DFT results

According to r²SCAN, BaHfS$_{3}$ in R-3c, #167 has an average volume per atom of 24.7 A^3/atom.
According to Stillinger-Weber (force field), ordered Cd$_{0.875}$Hg$_{0.125}$Te in P3m1, #156 has a VRH shear modulus G of 19.19 GPa, an isotropic Young's modulus in the Voigt–Reuss–Hill (VRH) scheme of 50.04 GPa, a stiffness matrix element C11 of 69.59 GPa, a stiffness matrix element C12 of 30.74 GPa, a stiffness matrix element C13 of 27.45 GPa and a stiffness matrix element C33 of 72.81 GPa.
At the HSE06 level, GeIn$_{4}$P$_{2}$S in I-42m, #121 shows an average volume per atom of 26.7 A^3/atom.
At the PET-OMAD-S (machine-learned potential) level, L11 PtPd in R-3m (remark: without LO-TO splitting) shows a highest phonon wavenumber at q = 0 (without LO–TO splitting) of 219 cm^-1.
At the HSE06 level, Cl$_{2}$CuLi$_{4}$N in Immm, #71 (remark: doubtful: it includes the strain energy of another functional's geometry) shows a formation energy of -1.12 eV/atom.
According to EV93, Ba2Cu2CoO2S2 in I4/mmm (at 12 GPa) has an electronic density of states near the Fermi level (within about 0.2 eV) of 0.285 states/eV per atom, an electron spin polarization in an energy window around E$_{F}$ of -60.16 % and a maximum local spin moment of 1.537 μ_B. Measurements on Ba2Cu2CoO2S2 (I4/mmm) at ambient pressure find an ordered moment of 4.45 μB (for Co, powder neutron diffraction).
At the HSE06+D3(BJ) level, InGa3Te2Se2 in R3m (remark: without LO-TO splitting) shows a highest phonon wavenumber at q = 0 (without LO–TO splitting) of 301 cm^-1.
At the r²SCAN level, CaCs$_{2}$SSe$_{3}$Zn$_{2}$ in Cm, #8 (remark: doubtful) shows a reciprocal of the direction-averaged inverse hole effective mass of 0.735 m₀.